When Y2CN2O2 in P-3m1 (+4.5% shear deformation between [11-20] and [1-100]) is calculated with HSE, the theoretical bandgap is 5.18 eV.
When zirconium chloride in I-42m is calculated with PBEsol0, the theoretical bandgap is 6.50 eV.
We ran HSE on Al2MgTe4 in P-42m and found that its theoretical bandgap is 2.30 eV.
When ordered Hf0.5Ti0.5O2 in Pmc21 is calculated with GGA-PBEsol, the theoretical bandgap is 2.78 eV. When Hf0.5Ti0.5O2 (orthorhombic, Pbcn) is measured, the optical gap is 3.42 eV (film, as deposited, indirect allowed transition, XPS Hf:Ti 0.48:0.52, optical absorption).
When Ca2La4CoNi3 in Cm (+1% biaxial strain in the (001) plane) is calculated with HSE, the theoretical bandgap is 0.00 eV.
When ordered PbGe0.5Si3.5 in R3m is calculated with DFT-LDA, the theoretical bandgap is 0.00 eV.
When SnAgBa in C2 is calculated with r²SCAN, the theoretical bandgap is 0.00 eV.
We ran HSE06+D3(BJ) on Zr3S3Se2Te in Cm (+1.5% biaxial (001) strain at constant perpendicular cell length) and found that its theoretical bandgap is 0.73 eV.
We ran HSE on TiMg6O8 in Fm-3m and found that its theoretical bandgap is 5.55 eV.
When MgZn2S3 in P3m1 (at 1 GPa) is calculated with HSE, the theoretical bandgap is 3.63 eV.
When InAl3V2Hf in Fmm2 is calculated with LAK, the theoretical bandgap is 0.00 eV.
We ran DD-RSH-CAM on zinc aluminum selenide in P-42m and found that its theoretical bandgap is 3.54 eV. When ZnAl2Se4 (I-4) is measured, the band gap is 3.52 eV (13 K, optical energy gap).
We ran HSE12s+SOC on ordered Pb2SnS1.5Se1.5 in C2/m and found that its theoretical bandgap is 0.00 eV.
We ran GGA-PBEsol on SnZrTiHf in P4mm and found that its theoretical bandgap is 0.00 eV.
When Cr3PtN in Pm-3m is calculated with LDA (VWN) (remark: not the ground state; doubtful), the theoretical bandgap is 0.00 eV.
We ran r²SCAN on YHf2N3 in I4/mmm and found that its theoretical bandgap is 0.00 eV.